| crystal | space group | functional | result | lab value |
|---|---|---|---|---|
| NiHfCl6 | R-3 | r2SCAN+U | largest atom-resolved magnetic moment 1.70 μB; saturation magnetic polarisation Js 0.00 T; energy of the lowest non-ferromagnetic order relative to the ferromagnetic state -2 meV per magnetic atom | - |
| PbBr₂ | Fm-3m | HSEsol | computed band-gap energy 3.48 eV | PbBr2 (Pnma): band gap = 4.23 eV (from exciton spectrum) |
| Co₄MgY | F-43m | r²SCAN | largest atom-resolved magnetic moment 1.72 μB; saturation magnetic polarisation Js 0.75 T; spin polarization ratio at the Fermi energy (absolute value) 65 %; energy of the lowest non-ferromagnetic order relative to the ferromagnetic state 63.6 meV per magnetic atom | ordered moment = 1 μB (for Co, spontaneous magnetization per Co atom) |
| Mg₄OF₆ | P6₃mc | DD-r2SCANH | computed band-gap energy 9.57 eV | - |